{"formula": "Cu2Te3Zr", "sg": "C2/m, no. 12", "xc": "DFT-HSE06", "computed band gap [eV]": 0.30}
{"formula": "BaSi (barium monosilicide)", "sg": "Pnma, no. 62", "xc": "DFT-r2SCAN", "formation energy [eV/atom]": -0.52, "measured": "BaSi (Cmcm): formation enthalpy -100.2 kJ/mol (powder, Knudsen effusion vapour pressures)"}
{"formula": "TbCoGe3", "sg": "I4mm", "xc": "DFT-r2SCAN", "density [g/cm³]": 8.28, "energy above competing phases [meV/atom]": 27, "states at Fermi level [per eV per atom]": 0.29}
{"formula": "half-Heusler HfPdSn", "sg": "F-43m", "case": "(110) surface", "xc": "r²SCAN+rVV10", "surface energy [J/m2]": 2.10}
{"formula": "KPPt2", "sg": "P4/nmm, no. 129", "xc": "DFT-r2SCAN", "volume [Å³/atom]": 22.9}
{"formula": "beta-arsenic(III) telluride", "xc": "DFT-r2SCAN", "formation energy [eV/atom]": 0.03, "measured": "As2Te3 (monoclinic, C2/m): formation enthalpy -37.7 kJ/mol (298.15 K)"}
{"formula": "ThCr2Si2-type SrCo2Si2", "sg": "I4/mmm", "case": "(103) surface, no spin", "xc": "DFT-r2SCAN", "work function [eV]": 3.49}
{"formula": "Ge4Mg2O18TeZn5", "sg": "P3, no. 143", "xc": "DFT-PBEsol", "density [g/cm³]": 5.90}
{"formula": "Ir/Ru/Ir(111) at +2% strain, 50 °C", "xc": "VASP (RPBE)", "d-band centre [eV]": -2.04, "lowest exchange energy with the second layer [eV]": 0.36, "CO adsorption energy [eV]": -1.47, "M-CO stretch of atop CO [cm⁻¹]": 481, "C-O stretch of atop CO [cm⁻¹]": 2043}
{"formula": "rutile SnO2", "sg": "P42/mnm", "xc": "r²SCAN+rVV10", "magnetic moment [μB/atom]": 0.00}
{"formula": "Hf2PdZn2", "sg": "I4/mmm, no. 139", "xc": "DFT-PBEsol", "volume [Å³/atom]": 16.6}
{"formula": "Al4SrTb", "sg": "R-3m, no. 166", "xc": "a learned potential, which relaxed it where DFT didn't", "volume, as a learned potential alone relaxes it [Å³ per atom]": 21.51, "formation energy, as a learned potential alone relaxes it [eV per atom]": -0.400, "energy above rivals, as a learned potential alone relaxes it [meV per atom]": 30}